crystal & symmetry & case & theory & remark & result & expt. \\
\hline
Ag₂Cu₂TiS₄ & #121 & - & evGW0@r2SCAN & - & theoretical smallest direct gap 2.287 eV & - \\
CaAg₂SiSTe₃ & #8 & - & GW (G₀W₀@r2SCAN) & - & theoretical smallest direct gap 2.279 eV & - \\
K₄HgSb₂ & #166 & - & hybrid DFT (HSE06) & - & theoretical smallest direct gap 1.484 eV & - \\
MgZn2Sc2O6 & R3m & on the lattice of MgZn2In2O6 & HISS & - & theoretical smallest direct gap 4.878 eV & - \\
LiCdPTe4 & I-4 & -1.6% uniaxial strain along [110] & hybrid DFT (HSE06) & - & theoretical smallest direct gap 1.865 eV; energy relative to the unstrained cell 0.441 meV/atom; uniaxial stress, positive in tension -0.261 GPa & - \\
CdHgSe₂ & #8 & biaxially strained by +1.5% in the (001) plane, cell otherwise fixed & B3PW91 & - & theoretical smallest direct gap 0.812 eV & - \\
BaIn₂Te₄ & #125 & - & MGGAC & - & theoretical smallest direct gap 1.852 eV & - \\
Br₂ICl & #12 & biaxially strained by +1.5% in the (001) plane & r2SCAN+D3(BJ) & doubtful: it relaxed to a cell whose proportions differ from the given one's by over 8% & theoretical smallest direct gap 1.356 eV & - \\
HfGeSe4 & I41/a & - & HISS & doubtful & theoretical smallest direct gap 0.982 eV & - \\
Rb₂TaNbO₆ & #44 & - & hybrid DFT (HSE06) & - & theoretical smallest direct gap 3.701 eV & - \\
Mg6S5Te & Cm & - & GW (G₀W₀@PBE) & - & theoretical smallest direct gap 3.254 eV & - \\
Al₆Si₅ & #167 & in the unit cell of Al₆Ge₅ & hybrid DFT (HSE06) & - & theoretical smallest direct gap 1.197 eV & - \\
TiTeSe₂S₂ & #2 & biaxially strained by +1.2% in the (100) plane & HSE06+D3(BJ) & - & theoretical smallest direct gap 0.375 eV; energy relative to the unstrained cell 2.024 meV/atom; mean in-plane stress, positive in tension 1.169 GPa & - \\
Cs₂Li₃I₅ & #12 & at p = 4 GPa & N12-SX & - & theoretical smallest direct gap 4.897 eV & - \\
Rb₂Li₂SiO₄ & #12 & - & DD-RSH-CAM & - & theoretical smallest direct gap 7.590 eV & - \\
Au3NbTe4 & P-43m & - & HLE17 & - & theoretical smallest direct gap 1.337 eV & - \\
silver indium ditelluride (AgInTe₂) & #121 & - & GLLB-SC & - & theoretical smallest direct gap 1.837 eV & AgInTe2 (I-42d): smallest direct gap 1.12 eV (300 K, absorption) \\
Ag2Cd2In2TeSe5 & P1 & - & HISS+SOC & - & theoretical smallest direct gap 1.095 eV; hole mass (harmonic mean over directions) 0.257 m_e & - \\
In₂AlAsSb₂ & #119 & biaxially strained by +4.5% in the (001) plane & TASK & - & theoretical smallest direct gap 0.588 eV & - \\
Ag₂SrGeCl₆ & #146 & - & GW (G₀W₀@HSE06) & - & theoretical smallest direct gap 5.351 eV & - \\
ZrNI & P4/nmm & - & HSE06+D3(BJ) & - & theoretical smallest direct gap 2.755 eV & - \\
SnInPSe & #156 & in the unit cell of SnInAsSe & HSE06+D3(BJ) & - & theoretical smallest direct gap 0.432 eV & - \\
Ba₂SeH₂ & #164 & at p = 4 GPa & DD-r2SCANH & - & theoretical smallest direct gap 3.825 eV & - \\
lithium bisulfide (LiHS) & #40 & in the unit cell of LiHSe & PBE0 & - & theoretical smallest direct gap 5.311 eV & - \\
moganite (silicon(IV) oxide) & - & biaxially strained by +1.5% in the (010) plane, cell otherwise fixed & HISS & - & theoretical smallest direct gap 8.953 eV & unstrained SiO2 (P42/mnm): optical gap 8.75 eV (single crystal, 290 K, optical absorption threshold) \\
MgZn₂SSe₂ & #119 & - & DD-r2SCANH & - & theoretical smallest direct gap 3.470 eV & - \\
CdPbO3 & R-3 & - & hybrid DFT (HSE06) & - & theoretical smallest direct gap 1.262 eV; hole mass (harmonic mean over directions) 1.286 m_e & - \\
Pb₅S₄Se & #160 & - & DFT (LDA) & - & theoretical smallest direct gap 1.487 eV & - \\
ZnAl₄As₄Se & #160 & - & evGW0@r2SCAN & - & theoretical smallest direct gap 2.815 eV & - \\
BaSrSn₂N₄ & #82 & under uniaxial strain of -0.5% in the [110] direction & DFT-PBEsol & - & theoretical smallest direct gap 1.254 eV & - \\
KInS & #11 & biaxially strained by +3% in the (001) plane, cell otherwise fixed & DFT (LDA) & - & theoretical smallest direct gap 1.226 eV & - \\
indium mononitride (InN) & #216 & - & r2SCANh & - & theoretical smallest direct gap 0.511 eV & band gap 0.61 eV (zincblende, direct) \\